Computed values

MVS gives trigonal GaBN₂ in P3m1 (+2% biaxial strain in the (0001) plane, other dimensions held) a calculated Eg^dir of 3.871 eV.
PBEsol gives rhombohedral Ni₃PtLa₂ in R3̄m a volume of 17 Å3/atom.
HSE06 gives orthorhombic RuW₂ in Cmcm a volume of 15 Å3/atom.
AM05 gives cubic In₃MgIr in Pm3̄m (on the lattice of CoMgIn3) an electronic density of states near the Fermi level (within about 0.2 eV) of 0.434 states/eV per atom.
PBEsol predicts that Hf3Ru4Ge4 in Immm (on the lattice of Hf3Ni4Ge4) has an electronic density of states near the Fermi level (within about 0.4 eV) of 0.555 states/eV per atom.
PBEsol+DMFT gives tetragonal PtRu₄Nb₃ in I4/mmm a maximum long-time d-shell magnetic moment in the paramagnetic phase of 0.104 Bohr magnetons, an instantaneous d-shell moment (maximum over sites) of 1.718 Bohr magnetons and a QP mass enhancement of 1.125.
MACE-MPA-0 (machine-learned potential) predicts that Mg6NAsBi2 in Fm-3m has a modulus of rigidity (Hill average) of 20.80 GPa, an aggregate Young's modulus Y (VRH) of 55.25 GPa, a second-order elastic constant C11 of 86.43 GPa, a second-order elastic constant C12 of 37.10 GPa, a second-order elastic constant C44 of 18.56 GPa and a Voigt-Reuss-Hill Poisson ratio ν_VRH of 0.328.
HSE06 gives monoclinic Ga₉Mn₃Y in C2/m (+1.5% uniaxial strain along [001]) a calculated band gap of 0.0 eV.
r2SCAN predicts that orthorhombic PdFe₃Ir₃ in Cmcm has a magnetic moment per atom of 0.0 Bohr magnetons per atom.
EAM (force field) gives orthorhombic Mo₃WTa₄ in Pmmm a volume of 17 Å3/atom.
PBEsol predicts that Mg2BeZn2Te5 in I-4m2 (-0.8% uniaxial strain along [110]) has a calculated Eg^dir of 1.798 eV.
MACE-MPA-0 (machine-learned potential) gives tetragonal NiFe₂W in P4/mmm a formation energy from the elements of 0.0 eV atom⁻¹.
HSE06 predicts that Ca2RuZnO6 in I4/m has a lowest q = 0 optical phonon frequency ν_opt (minus sign if imaginary) of -118.8 cm^-1.
r2SCAN gives alpha-WC a volume of 10 Å3/atom. When WC (P-6m2) is measured, the volume is 10.38 Å³/atom (diffraction).
r2SCAN predicts that Ti4VAl3 in I4/mmm (on the lattice of Ti4VGa3) has an incompressibility of 144 GPa.
PBEsol gives orthorhombic Cu₂BaSiSe₄ in I222 (+0.8% uniaxial strain along [100]) a volume of 24 Å3/atom.
r2SCAN gives orthorhombic SnGa₄Sb₂Te in Fmm2 (+1.6% biaxial strain in the (001) plane) a total energy per atom referenced to zero strain of 3.296 meV per atom and a mean biaxial stress (tension positive) of 1.144 GPa.
PBEsol gives tetragonal BaGe₂ in I4/mmm a formation energy from the elements of -0.4 eV atom⁻¹.
SCAN+rVV10 predicts that trigonal MoWSeTe₃ in P3m1 has a formation energy from the elements of -0.2 eV atom⁻¹.
rev-vdW-DF2 predicts that 2H-WSe₂ (+3.38% shear strain between [1-100] and [11-20]) has an orientationally averaged effective hole mass (harmonic average) of 0.894 m_0, a median energy of optical excitations of 3.988 eV, a total energy per atom referenced to zero strain of 5.639 meV per atom and a shear stress of 2.588 GPa. As measured, WSe2 (monolayer, P63/mmc) has a hole mass of 0.45 m_e (monolayer, temperature dependence of Shubnikov-de Haas oscillation amplitude).
HSE06 gives cubic NbKO₃ (+3% uniaxial strain along [001], other dimensions held) a calculated band gap of 2.7 eV.
r2SCAN predicts that trigonal Mg₃HgS₃Te in P3m1 has a volume of 26 Å3/atom.
GFN1-xTB (tight binding) predicts that tetragonal ZrSi₅N₈ in I4̄ has an average electron effective mass of 4.14 m_0.
PBEsol predicts that Zr4VC3N2 in R-3m has an electronic density of states near the Fermi level (within about 0.2 eV) of 0.263 states/eV per atom.